Computed values

[PBE] trigonal CdZn₂Te₃ (P3m1, #156), at 2 GPa: volume = 30.1 Å³/atom
[PBEsol] rhombohedral Pb₂ZrRuO₆ (R3m, #160): density of electronic states g(E) within roughly 0.2 eV on either side of the Fermi level = 0.302 states/eV per atom, spin polarization around the Fermi energy = -80.10 %, maximum local spin moment = 1.362 μ_B
[MACE-MPA-0 (machine-learned potential)] TiCrC (R3m): softest optical mode frequency at q = 0 (negative if unstable) = 200.3 cm⁻¹
[PBE] hexagonal TaVN₂ (P6̄m2, #187): volume = 9.9 Å³/atom
[PET-OMat-S (machine-learned potential)] CaCu5-type YCu5 (P6/mmm), -1.5% biaxial strain in the (0001) plane: volume = 14.6 Å³/atom; vs experimental value: unstrained YCu5 (P6/mmm): volume 14.81 Å³/atom (diffraction)
[WC] tetragonal Fe₇CoPdNi₅ (P4mm, #99): density of electronic states g(E) within roughly 0.4 eV on either side of the Fermi level = 0.931 states/eV per atom, spin polarization around the Fermi energy = -26.49 %, maximum local spin moment = 2.671 μ_B
[PBEsol] monoclinic CsLuC₂O₆ (C2/c, #15): volume = 15.1 Å³/atom
[PET-OMat-S (machine-learned potential)] Mg3Hg3S5Se (P3m1): bulk elastic modulus = 51 GPa
[MACE-MPA-0 (machine-learned potential)] hexagonal copper gallium selenide (P6₃/mmc, #194), -1.5% biaxial strain in the (0001) plane: volume = 22.8 Å³/atom; vs experimental value: unstrained CuGaSe2 (I-42d): volume 21.76 Å³/atom (293 K, diffraction)
[LDA] monoclinic ordered ZnSe₀.₇₅Te₀.₂₅ (Cm, #8): volume = 23.1 Å³/atom
[PBEsol] CdCrMnO4 (C2/c): a-axis length = 8.255 Å, lattice parameter b = 8.539 Å, lattice parameter c = 6.020 Å, D_calc = 5.888 g/cm3, mean nearest-neighbour (NN) spacing = 1.962 Å, lattice angle β of the conventional cell = 131.1 °
[GW (G₀W₀@PBE)] In2GaAlS6 (P-6m2): calculated electronic band gap = 1.23 eV
[PET-OMat-S (machine-learned potential)] hexagonal tungsten mononitride (P6̄m2, #187), -0.5% uniaxial strain along [1-100]: softest optical mode frequency at q = 0 (negative if unstable) = 326.0 cm⁻¹
[PBEsol] delafossite ScCuO₂ (R3̄m, #166), +2.4% uniaxial strain along [0001], other dimensions held: mean nearest-neighbour (NN) spacing = 1.919 Å, shortest Sc–neighbor distance in the first coordination shell = 2.128 Å, longest Sc–neighbour distance in the first coordination sphere = 2.128 Å
[PBEsol] orthorhombic HfZrGe₂O₈ (C222, #21): E_form = -2.54 eV per atom
[PBE] monoclinic ordered Ga₀.₄Al₀.₆Sb (Cm, #8), -3% biaxial strain in the (001) plane: volume = 29.0 Å³/atom
[mBJ] orthorhombic zinc silicon nitride: directionally averaged hole effective mass (harmonic mean) = 1.394 mₑ
[GW (G₀W₀@PBE)] anatase (titania), at 12 GPa: calculated electronic band gap = 3.49 eV; vs experimental value: TiO2 (anatase, I41/amd) at ambient pressure: band gap 3.2 eV (bulk)
[PBEsol] BeHgZn2Te4 (C2): E_form = -0.29 eV per atom
[PBEsol] trigonal GaAl₅Sb₃As₃ (P3m1, #156): volume = 26.0 Å³/atom
[PBEsol] Fe3CoNi (Fmm2), -2.4% biaxial strain in the (100) plane: volume = 10.8 Å³/atom
[PBEsol] gallium(II) sulfide, ultrathin sheet, +1.6% uniaxial strain along a shortest lattice vector, other dimensions held: ΔE vs. the undeformed cell = 1.523 meV/atom
[PBEsol] orthorhombic Pb₃HfNb₂O₉ (Cmmm, #65), +1.2% biaxial strain in the (001) plane: volume = 13.6 Å³/atom
[PBEsol] trigonal GaBPSb (P3m1, #156), +1.6% biaxial strain in the (10-10) plane: calculated electronic band gap = 0.34 eV